## tetragonal InAgSe$_{2}$ (110) surface, 4.3 Å film
r2SCAN results
calculated smallest direct gap: 2.362 eV
experiment: bulk InAgSe2 (I-42d): band gap 1.2 eV (polycrystal, 295 K, optical transmittance)

## BiSbSe$_{3}$ in Pnma
r2SCAN results
calculated smallest direct gap: 1.220 eV

## LuOBiS$_{2}$ in P4/nmm
HSE06@PBE results
calculated smallest direct gap: 1.131 eV

## beta-GaS in P6$_{3}$/mmc, two-dimensional (2D) nanosheet, 1 layer
PBE+D3(BJ) results
calculated smallest direct gap: 2.758 eV
experiment: bulk GaS (P63/mmc): smallest direct gap 2.83 eV (single crystal, 298 K, E0 reflection peak at zone centre, possibly excitonic, same for both polarizations)

## WZ AlAs (10-10) surface, 10.4 Å film
HSE06@PBE results
calculated smallest direct gap: 2.365 eV
experiment: bulk AlAs (cubic, F-43m): smallest direct gap 2.95 eV

## ordered MoS$_{1.5}$Se$_{0.5}$ in P2$_{1}$/m, two-dimensional (2D) nanosheet, 1 layer
rev-vdW-DF2 results
calculated smallest direct gap: 1.668 eV

## CdZn2Te3 in P3m1, (11-20) surface, 4.3 Å film
PBE0@PBE results
calculated smallest direct gap: 3.777 eV

## vacancy-ordered double perovskite PdRb$_{2}$Cl$_{6}$
SCAN results
calculated smallest direct gap: 1.492 eV

## GaAlN2 in P3m1, (11-20) surface, 9.5 Å film
r2SCAN results
calculated smallest direct gap: 2.741 eV

## Al$_{2}$InP$_{2}$As (11-20) surface in P3m1, 4.0 Å film
HSEsol results
calculated smallest direct gap: 2.831 eV

## anhydrite (CaSO$_{4}$), (001) slab, 14.0 Å film
HSE06 results
calculated smallest direct gap: 7.851 eV

## A-type Y2O3 in P-3m1, (0001) surface, 17.3 Å film
BLYP results
calculated smallest direct gap: 4.129 eV
experiment: bulk Y2O3 (cubic, Ia-3): band gap 5.6 eV

## Zn$_{2}$MgS$_{3}$, film with its surfaces parallel to the (010) planes, about 12 Å thick ({110} on the underlying cubic axes), with Te for the outermost S
PBE+D3(BJ) results
calculated smallest direct gap: 1.274 eV

## Ga$_{3}$PSb$_{2}$ in Imm2
HSE06@PBE results
calculated smallest direct gap: 0.776 eV

## In2Ga3P5 in Cm, (010) surface, 4.0 Å film
HSE06@PBE results
calculated smallest direct gap: 2.689 eV
experiment: Ga0.6In0.4P (alloy, F-43m): band gap 1.85 eV (approximate, 30-35 nm film made by In ion implantation into GaP(111) and annealing)

## Sn3Se2S4 in P-1, sheet, 1 layer
HSE06@PBE results
calculated smallest direct gap: 2.360 eV